Simulation summary

| crystal | space group | case | method | remark | result | measured |
|---|---|---|---|---|---|---|
| rhombohedral CoPt2 | R-3m | - | r2SCAN meta-GGA | - | mean specific surface energy of the Wulff polyhedron 1.49 J/m²; percentage area of the main crystallographic form in the equilibrium habit 44 %; degree of flatness of the equilibrium particle shape 1.93; elongation of the equilibrium crystal habit 1; particle sphericity from the Wulff construction 0.85; E_form (5 nm NP) 0.088 eV atom⁻¹ | - |
| tetragonal V3Mn5Si16 | I4/mmm | (1 0 2) slab | r2SCAN meta-GGA | - | surface formation energy 2.03 J/m² | - |
| trigonal InRe3N6 | P31 | - | r2SCAN meta-GGA | - | incompressibility 201 GPa | - |
| 4H-silicon carbide | P63mc | - | QSGW with the vertex | - | QP energy gap at the vertex-corrected QSGW level 3.65 eV; vertex-corrected QSGW direct band gap 4.86 eV | band gap 3.2 eV (4H, indirect); SiC (3C, F-43m): smallest direct gap 6.0 eV (298 K) |
| monoclinic ordered Rb0.5Na0.25Li0.25CaI3 | P21/c | - | r2SCAN+rVV10 | - | volume 40.0 Å³/atom | - |
| rhombohedral CsHf3N4 | R-3m | - | r2SCAN meta-GGA | - | incompressibility 154 GPa | - |
| IrPd4Cu9Ga2 | Cmmm | (041) surface | r2SCAN meta-GGA | - | r2SCAN molecular adsorption energy of CH4 -0.08 eV | - |
| Cs2HgSnSe4 | P2/c | - | r2SCAN+rVV10 | - | net spin moment 0.00 μB per atom | - |
| Ta2Ni10PoTeSe2 | Amm2 | - | r2SCAN+rVV10 | - | net spin moment 0.00 μB per atom | - |
| cubic calcium chloride (CaCl2) | Pa-3 | - | r2SCAN+rVV10 | - | volume 25.4 Å³/atom | CaCl2 (Pnnm): volume 28.09 Å³/atom (diffraction) |
| Ba2Pt | R-3m | - | r2SCAN+rVV10 | - | net spin moment 0.00 μB per atom | - |
| cubic HfTe3O8 | Ia-3 | - | a search for surface states (r2SCAN) | may differ on a face or cut of like energy; the crystal distorts in a learned potential | calculated surface Eg with a semi-local functional 3.90 eV | - |
| orthorhombic Li3SbTe3 | Pna21 | - | r2SCAN meta-GGA | - | mass density 4.34 g/cm3; energy relative to competing phases 42 meV atom⁻¹; atomisation energy per atom 2.78 eV atom⁻¹ | - |
| rhombohedral PuB6O12 | R-3 | - | r2SCAN+rVV10 | - | modulus of elasticity in shear 17 GPa; elastic modulus 40 GPa | - |
| orthorhombic La2Nb3Si4 | Pnma | - | r2SCAN meta-GGA | - | average formation energy E_f for a vacancy set 2.33 eV | - |
| tetragonal Hf8Cu5Pb2 | I4/mmm | - | r2SCAN meta-GGA | - | mass density 12.54 g/cm3; energy relative to competing phases 67 meV atom⁻¹; atomisation energy per atom 5.18 eV atom⁻¹; electronic DOS g(EF) 0.40 per eV per atom | - |
| cubic Ag2Pd2O7 | Fd-3m | - | GGA-PBEsol | - | volume 11.1 Å³/atom | - |
| rhombohedral Sc4C2SbHF | R3m | - | r2SCAN meta-GGA | - | net spin moment 0.00 μB per atom | - |
| Hg2(BF4)F3 | C2/m | (20-1) surface | r2SCAN+rVV10 | the crystal distorts in a learned potential | semilocal IP 9.71 eV; semi-local DFT electron affinity (EA) 7.05 eV | - |
| rhombohedral Sr3As2O6 | R-3 | - | r2SCAN meta-GGA | - | modulus of elasticity in shear 37 GPa; elastic modulus 96 GPa | - |
| cubic zirconium monoxide (ZrO) | Pm-3m | - | r2SCAN meta-GGA | - | volume 14.2 Å³/atom | ZrO (Fm-3m): volume 12.33 Å³/atom (diffraction) |
| rhombohedral La2(O2)3 | R-3c | - | r2SCAN meta-GGA | - | incompressibility 108 GPa | - |
| orthorhombic SrAg3F6 | Cmmm | - | r2SCAN meta-GGA | - | largest atom-resolved magnetic moment 0.46 μ_B; Js 0.00 T; magnetic energy difference ΔE = E_other − EFM (lowest-energy other order) -1 meV per magnetic atom | - |
| tetragonal KSr5Ni8Zn4Ge7As5 | P4mm | - | r2SCAN meta-GGA | - | mass density 5.94 g/cm3; energy relative to competing phases 92 meV atom⁻¹; atomisation energy per atom 3.69 eV atom⁻¹; electronic DOS g(EF) 0.49 per eV per atom | - |
| monoclinic Zn2Be3Te5 | P21 | - | r2SCAN meta-GGA | - | volume 24.9 Å³/atom | - |
| tetragonal La2Pt2In | P4/mbm | - | r2SCAN+rVV10 | - | modulus of elasticity in shear 33 GPa; elastic modulus 88 GPa | - |
| Bi3SBr7 | P3m1 | - | r2SCAN+D4 | - | volume 34.0 Å³/atom | - |
| D022 TaAl3 | I4/mmm | - | r2SCAN+rVV10 | - | net spin moment 0.00 μB per atom | - |
| orthorhombic Cu2NiReTe4 | Fmm2 | - | r2SCAN+rVV10 | - | calculated Eg 0.00 eV | - |
| tetragonal LaMgGe | P4/nmm | - | r2SCAN meta-GGA | - | net spin moment 0.28 μB per atom | - |
| rhombohedral ScIn2GaO6 | R3 | - | G0W0 from r2SCAN (with r2SCAN's spin-orbit coupling added) | - | calculated G0W0+SOC direct band gap 4.46 eV; calculated energy difference between the lowest direct and fundamental quasiparticle gaps (G₀W₀ including spin–orbit coupling) 0.05 eV | - |
| monoclinic AuSc15Ge8Se32 | C2/m | - | r2SCAN+rVV10 | - | volume 25.4 Å³/atom | - |